Simulation summary

crystal & space group & system & method & remark & result & expt. \\
\hline
cubic ScWV$_{4}$ & F$\bar{4}$3m, #216 & - & HSE06 & doubtful: the average over energy may be far from the value at the Fermi level itself, and can even change the other way & DOS near E$_{F}$ (about ±0.2 eV) 1.475 states/eV per atom & - \\
trigonal CdZnSeTe & P3m1, #156 & - & BLYP & - & formation energy -0.58 eV per atom & - \\
trigonal NiRe$_{2}$O$_{8}$ (nickel perrhenate) & P$\bar{3}$m1, #164 & under biaxial strain of +3% in the (0001) plane & r²SCAN+rVV10 & - & a-axis lattice constant 5.812 Å; mean distance to the closest neighbouring atom 1.752 Å; shortest Ni–neighbor distance in the first coordination shell 2.020 Å; maximum distance from Ni to its first-shell neighbors 2.020 Å & unstrained NiRe2O8 (P-3m1): a = 5.672 Å (single crystal, 295 K, single-crystal X-ray diffraction) \\
orthorhombic HfSnO$_{4}$ & Cmmm, #65 & under biaxial strain of -1.5% in the (100) plane & r2SCAN & - & a-axis lattice constant 6.813 Å; unit-cell edge length b 6.717 Å; unit-cell edge length c 3.150 Å; density ρ 8.323 g cm⁻³; mean distance to the closest neighbouring atom 2.053 Å; shortest O–neighbor distance in the first coordination shell 2.048 Å & - \\
tetragonal Ti$_{3}$Cu$_{4}$ & I4/mmm, #139 & under biaxial strain of +2% in the (001) plane & PBEsol & - & lowest zone-centre optic mode frequency (negative when imaginary) 112.1 1/cm & - \\
orthorhombic MnFeCoSn & Pmmm, #47 & - & PBEsol & - & bulk modulus K 166 GPa & - \\
rhombohedral Hf$_{3}$N$_{4}$ (hafnium(IV) nitride) & R$\bar{3}$m, #166 & - & PBEsol & - & cell volume per atom 11.8 A^3/atom & Hf3N4 (I-43d): volume = 10.75 Å³/atom (diffraction) \\
tetragonal Ga$_{4}$AlN$_{5}$ & I$\bar{4}$m2, #119 & - & TM & - & cell volume per atom 11.2 A^3/atom & - \\
MgSc2HfO6 & R3 & - & r2SCAN & - & frequency of the highest optical mode at Γ in the computed cell 676.5 1/cm & - \\
orthorhombic WMoRu$_{4}$Ag$_{2}$ & Amm2, #38 & - & PBEsol & - & room-temperature resistivity 62.1 μΩ-cm & - \\
trigonal In$_{2}$H$_{2}$IBr$_{3}$ & P3m1, #156 & - & r²SCAN+D3(BJ) & - & DOS near E$_{F}$ (about ±0.2 eV) 0.161 states/eV per atom & - \\
rhombohedral MgLu$_{2}$HfO$_{6}$ & R$\bar{3}$, #148 & - & MACE-MPA-0 (machine-learned potential) & without LO-TO splitting & highest Γ-point phonon frequency 648 1/cm & - \\
tetragonal Zr$_{2}$TiMoN$_{4}$ & I4/mmm, #139 & - & SevenNet-0 (machine-learned potential) & - & formation energy -1.29 eV per atom & - \\
tetragonal CsRbGeBr$_{3}$Cl & I4mm, #107 & - & PBEsol & - & cell volume per atom 35.8 A^3/atom & - \\
tetragonal lanthanum vanadate & I4$_{1}$/amd, #141 & [001] axis strained uniaxially by +3% & HSE06 & - & calculated VBM–CBM gap 4.42 eV & unstrained LaVO4 (monoclinic monazite, P21/c): band gap = 3.4 eV (powder, 300 K, diffuse reflectance) \\
monoclinic TiZr$_{2}$S$_{6}$ & C2/m, #12 & - & r²SCAN+rVV10 & doubtful & electron band mass 0.77 m₀ & - \\
rhombohedral Cs$_{2}$RbMg$_{3}$H$_{9}$ & R$\bar{3}$m, #166 & - & HSE06 & - & calculated smallest direct gap 4.464 eV & - \\
β-tungsten diphosphide & - & under biaxial strain of +2% in the (100) plane & MACE-MPA-0 (machine-learned potential) & without LO-TO splitting & highest Γ-point phonon frequency 417 1/cm & unstrained WP2 (Cmc21): highest zone-centre phonon = 550 cm⁻¹ (single crystal, Raman scattering) \\
trigonal HgZn$_{3}$Se$_{2}$Te$_{2}$ & P3m1, #156 & - & Stillinger-Weber (force field) & - & Hill-averaged shear modulus G$_{H}$ 22.99 GPa; Hill-averaged Young's modulus 61.50 GPa; elastic modulus C$_{11}$ 101.4 GPa; elastic modulus C$_{12}$ 51.65 GPa; elastic modulus C$_{13}$ 43.06 GPa; elastic modulus C$_{33}$ 90.82 GPa & - \\
Mg2SSe & R-3m & -1% biaxial strain in the (0001) plane & G0W0+BSE & - & BSE refractive index at 589 nm 2.562 & - \\
monoclinic NaLi$_{2}$Nb$_{3}$O$_{6}$ & Cm, #8 & - & GAM & - & calculated smallest direct gap 1.647 eV & - \\
orthorhombic BaO$_{3}$ & Aea2, #41 & - & PBEsol & - & polycrystalline transverse sound velocity 1.942 km/s; θ$_{D}$ from the mean sound velocity 256.1 K & - \\
orthorhombic IrRh$_{2}$Zn & Cmmm, #65 & - & r2SCAN & - & cell volume per atom 13.8 A^3/atom & - \\
Ti3GaB4 & Pmmm & - & r²SCAN-L & - & DOS near E$_{F}$ (about ±0.2 eV) 0.344 states/eV per atom & - \\